tetragonal LiGdF₄ (I4₁/a); B3LYP (remark: of the electrons alone, at long wavelengths); RI 1.49; n_max − n_min 0.0335
hexagonal Fe₂(SeO₃)₃ (P6₃/m); r2SCAN+D3 (remark: D3 may have made this false); calculated minimum vertical gap between the valence and conduction bands 2.03 eV
orthorhombic SiP; revPBE+D3; calculated minimum vertical gap between the valence and conduction bands 0.97 eV [experiment: band gap 1.71 eV]
rock-salt ThC (Fm-3m); r2SCAN-L; volume per atom 19.2 Å³ per atom
tetragonal KO2 (I4/mmm); MACE-MPA-0 (a learned potential that was trained on PBE), at its own relaxed structure and not DFT's; volume per atom 18.1 Å³ per atom [experiment: volume 18.16 Å³/atom (diffraction)]
monoclinic Re₄Si₇ (Cm); r2SCAN+rVV10; unit-cell parameter a 23.103 Å; b-axis lattice constant 3.135 Å; unit-cell parameter c 8.277 Å; β angle 92.77 °
monoclinic Na₂ZnGe₂S₆ (Cc); vdW-DF2; calculated minimum vertical gap between the valence and conduction bands 1.71 eV [experiment: band gap 3.25 eV]
rhombohedral WCl₆ (R-3); r2SCAN+D4; unit-cell parameter a 6.127 Å; unit-cell parameter c 16.790 Å [experiment: a = 6.088, c = 16.68 Å (α)]
monoclinic HgSb₄S₈ (C2/c); r2SCAN+D4; volume per atom 24.3 Å³ per atom [experiment: volume 24.06 Å³/atom (diffraction)]
MAX-phase V₂GeC; SCAN (remark: the same as without the splitting, since it is a metal in SCAN); maximum phonon frequency at Γ with the non-analytical term correction 675 1/cm
tetragonal Co₂B (I4/mcm); BEEF-vdW; formation energy -0.20 eV per atom
delta-TaN (Fm-3m); r2SCANh; unit-cell parameter a 4.386 Å [experiment: a = 4.336 Å (δ, NaCl type, 298 K)]